DFT results

scheelite-type HfSiO4 (+1.2% equibiaxial strain in (110)) was studied in DFT (PBEsol), where its volume equals 10 Å³/atom. In the lab, unstrained HfSiO4 (I41/amd) shows a volume of 10.73 Å³/atom (diffraction).

Within DFT (r2SCAN), AlNbO4 (Cmmm) (+3% uniaxial deformation along [100]) is found to have a volume of 11 Å³/atom.

Within r²SCAN+D3(BJ)-ATM+SOC, TiTa4Mo (C2/m) (-0.75% uniaxial strain along [100]) is found to have a volume of 17 Å³/atom.

Within DFT (PBEsol), ordered Si0.5Sn0.5 (Imm2) (-3% uniaxial deformation along [001]) is found to have a volume of 28 Å³/atom.

Within MACE-MPA-0 (machine-learned potential), Al4NSb3 (I-42m) (+3% uniaxial deformation along [110]) is found to have a volume of 24 Å³/atom.

Within PET-OMat-S (machine-learned potential), orthorhombic CsPbBr3 (Pnma) (+1.6% uniaxial strain along [001]) is found to have a volume of 41 Å³/atom. In experiments on unstrained CsPbBr3 (Pnma), the volume is 39.83 Å³/atom (diffraction).

Within HISS+SOC, PtPdSi (P4/nmm) is found to have a volume of 14 Å³/atom.

HfTiZnIn (P4mm) (+1.2% equibiaxial strain in (001)) was studied in PET-OMAD-S (machine-learned potential), where its volume equals 18 Å³/atom.

K2NiF4-type Ca2SiO4 (I4/mmm) (+0.8% uniaxial deformation along [110]) was studied in DFT (r2SCAN), where its volume equals 11 Å³/atom. In the lab, unstrained Ca2SiO4 (P21/c) shows a volume of 14.02 Å³/atom (298 K, diffraction).

Within DFT (r2SCAN), Fe2AlSi2 (P-3m1) is found to have a volume of 12 Å³/atom.

Within r²SCAN+SOC, LuCu4In (F-43m) (+3.6% equibiaxial strain in (001)) is found to have a volume of 16 Å³/atom.

Nb2WAl (Fm-3m) was studied in rev-vdW-DF2, where its volume equals 17 Å³/atom.

MgS (P42/mnm) (+2% equibiaxial strain in (110)) was studied in DFT (r2SCAN), where its volume equals 24 Å³/atom. Experimentally, unstrained MgS (Fm-3m) has a volume of 17.61 Å³/atom (diffraction).

InAl3P2Sb2 (R3m) was studied in r²SCAN+D4+SOC, where its volume equals 26 Å³/atom.

Within MS0, pyrochlore-type Sc2Si2O7 (at 2 GPa) is found to have a volume of 9 Å³/atom. Experimentally, Sc2Si2O7 (C2/m) at ambient pressure has a volume of 11.47 Å³/atom (diffraction).

Within r²SCAN+rVV10+SOC, CaCu5-type SrPt5 is found to have a volume of 18 Å³/atom. Experimentally, SrPt5 (P6/mmm) has a volume of 18.35 Å³/atom (diffraction).